When Li2Ga2Te3Se [Fmm2] is calculated with PET-OMat-S (machine-learned potential), the aggregate shear-wave velocity VS is 1.846 km/s and the θD^el is 200.4 K. We ran AM05 on the C_N defect in rhombohedral Li5NCl2 [#166] (1 in 4) and found that its calculated largest Eg near the Fermi energy is 1.235 eV and its calculated gap between the highest occupied and lowest unoccupied levels is 0.000 eV. We ran r2SCAN on the C_N defect (next to 2 In and 4 Sc) in orthorhombic ordered Sc0.75In0.25N [#65] (1 in 16) (remark: doubtful: the moment doesn't fit the electron count, so bands are partly filled on this k-mesh) and found that its total spin magnetic moment of the cell is 0.829 μ_B and its largest single-site spin moment (m_max) is 0.255 μ_B. When a 2D sheet of monoclinic ordered W0.5Mo0.5Te2 [#8] (1 layer) is calculated with PBE+D3(BJ), the E_form is -0.03 eV/atom. We ran LDA on VWCrN3 [P3m1] and found that its near-Fermi-level density of states (DOS, window half-width ≈ 0.4 eV) is 0.584 states/eV per atom. When the neutral In_Au defect (next to 3 Ag, 6 Au and 2 In) in trigonal Au3AgIn [#156] (30-atom cell, from the pure elements) is calculated with PET-OMat-S (machine-learned potential), the defect formation enthalpy ΔHf is -0.05 eV. When tetragonal Ca2CrWO8 [#119] is calculated with PBE, the bulk elastic modulus is 70 GPa. As measured, ZrO2 (monoclinic, P21/c) has a smallest direct gap of 5.3 eV (electron energy loss spectroscopy). We ran HSE06@PBE on anatase-type zirconium oxide and found that its calculated direct band gap is 6.086 eV. We ran rev-vdW-DF2 on orthorhombic NbW3Se8 [#25] and found that its E_form is -0.63 eV/atom. When a sheet of SnSSe [C2/m] (2 layers) is calculated with HSE06, the calculated direct band gap is 1.798 eV. When the Sb_Ge defect (site 2 of 2) in monoclinic ordered Ge1.5Si1.5N4 [#5] (1 in 6) is calculated with LDA, the energy of substitution is 3.91 eV. When a neutral Ti vacancy in cubic SrTiO3 [Pm-3m] (40-atom cell) is calculated with PBE, the average outward movement of the atoms coordinating the defect site is 0.093 Å and the maximum change in position of a host atom is 0.125 Å. As measured, the (110) surface of GaAs (F-43m) has an electron affinity of 4.07 eV (single crystal, (110) face, photoelectric threshold minus gap). When a (110) slab of GaAs (gallium(III) arsenide) (12.1 Å film) is calculated with WC, the electron affinity is 4.06 eV. When the rhombohedral ordered PbS0.8Se0.2(11-20) surface [#166] (6.4 Å film) is calculated with BLYP, the electron affinity is 4.04 eV. When ZnIn2Se4 (I-42m) is measured, the band gap is 1.82 eV (film, 293 K, optical absorption). We ran HSE06@PBE on the defect stannite zinc indium selenide(101) surface (10.2 Å film) and found that its calculated direct band gap is 1.924 eV. When the tetragonal Ga3As2Sb(100) surface [#119] (4.1 Å film) is calculated with PBEsol, the electron affinity is 3.92 eV. As measured, MoTe2 (1T' (monoclinic), P21/m) has a work function of 4.5 eV (film, UPS). When a sheet of MoTe2 [P21/m] (2 layers) is calculated with LDA, the electron work function is 4.69 eV. We ran revPBE on trigonal Ba2PbTi3O9 [#156] and found that its average volume per atom is 13.7 Å³/atom. We ran WC on a (010) film of YScInN3 (about 7 Å thick (on the ordered crystal's own axes), with La for the outermost Y) and found that its electron affinity is 2.14 eV. When a sheet of Bi2Sb4Te9 [C2/m] (2 layers) is calculated with LDA, the E_vac − E_VBM is 4.82 eV. When the neutral Vac_Ta defect (site 1 of 2) in monoclinic TiWTaC3 [#6] (24-atom cell) is calculated with AM05, the near-Fermi-level density of states (DOS, window half-width ≈ 0.4 eV) is 0.334 states/eV per atom. In the lab, AlN (F-43m) shows a band gap of 5.34 eV (zinc blende, indirect). When zinc-blende aluminum nitride is calculated with PBE, the calculated electronic band gap is 3.31 eV. When the antifluorite dipotassium sulfide(111) surface (4.2 Å film) is calculated with PBE (remark: doubtful: it includes the strain energy of another functional's geometry), the specific surface energy is 0.17 J/m^2. We ran PBEsol on the Mn_Ti defect (next to 5 N) in hexagonal TiNbCN [#187] (16.7% Mn) (remark: doubtful) and found that its total spin magnetic moment of the cell is 3.004 μ_B. When trigonal ordered Hf0.75Zr0.25Se2 [#164] is calculated with PBEsol (remark: doubtful: it includes the strain energy of another functional's geometry), the HfSe2–ZrSe2 mixing energy (P-3m1 endmembers as reference) is 0.502 meV/atom. We ran LDA on trigonal ScGe2SbS5 [#156] (remark: doubtful: it includes the strain energy of another functional's geometry) and found that its E_form is -0.86 eV/atom. We ran LDA on the neutral Vac_Cu defect in monoclinic CuAl7 [#12] (32-atom cell) and found that its near-Fermi-level density of states (DOS, window half-width ≈ 0.4 eV) is 0.376 states/eV per atom. We ran r2SCAN on tetragonal SrPbTi2O6 [#121] (remark: doubtful) and found that its electron band mass is 0.67 m_e. We ran MACE-MPA-0 (machine-learned potential) on monoclinic AuGaGeTe2Se2 [#5] and found that its isotropic shear modulus μ (Hill approximation) is 13.90 GPa, its Young's modulus (Voigt–Reuss–Hill average) is 35.88 GPa, its highest Γ-point phonon frequency of the simulation cell is 223.0 cm⁻¹ and its AuGaGeSe4–AuGaGeTe4 mixing energy (I-4 endmembers as reference) is 3.479 meV/atom. We ran r2SCAN+D3(BJ) on a 2D sheet of monoclinic Bi4Sb2Te9 [#12] (1 layer) and found that its calculated direct band gap is 1.208 eV. When trigonal Al5InP6 [#157] is calculated with PET-OMAD-S (machine-learned potential), the E_form is -0.50 eV/atom. When a 2D sheet of monoclinic BiInSb2Te6 [#8] (2 layers) is calculated with r2SCAN+rVV10 (remark: doubtful), the electron affinity is 4.57 eV.